First-principles data

1. lanthanum gadolinium oxide (LaGdO$_{3}$) (Pnma, orthorhombic): r2SCAN meta-GGA (remark: the magnetic order is undecided) net magnetic moment 0.00 μB/atom
2. Ca4Fe14O25 (R32), (0001) surface: r2SCAN+U (remark: may be polar) surface energy 1.18 J/m2
3. Cs$_{2}$PoTeO$_{6}$ (Fm$\bar{3}$m, cubic): r2SCAN meta-GGA density 7.51 g/cm³, energy above competing phases 157 meV/atom, cohesive energy 3.53 eV/atom
4. NbW4 (I4/m): r2SCAN meta-GGA net magnetic moment 0.00 μB/atom
5. Sc$_{4}$NaAs$_{2}$Te$_{3}$ (P6$_{3}$/mmc, hexagonal): r2SCAN meta-GGA shear modulus 37 GPa, Young's modulus 91 GPa
6. siliceous ferrierite (SiO$_{2}$) (Immm, orthorhombic): r2SCAN+rVV10 volume 18.7 Å³/atom; vs experimental value: SiO2 (P3221): volume 12.55 Å³/atom (diffraction)
7. Zn$_{8}$TeSe$_{7}$ (F$\bar{4}$3m, cubic): r2SCAN meta-GGA volume 23.4 Å³/atom
8. lead tin oxide (PbSnO$_{3}$) (Imma, orthorhombic): G₀W₀@r2SCAN (with r2SCAN's spin-orbit coupling added) calculated least direct gap by G0W0 with spin-orbit coupling 3.86 eV, calculated excess of the least direct gap over the band gap by G0W0 with spin-orbit coupling 0.71 eV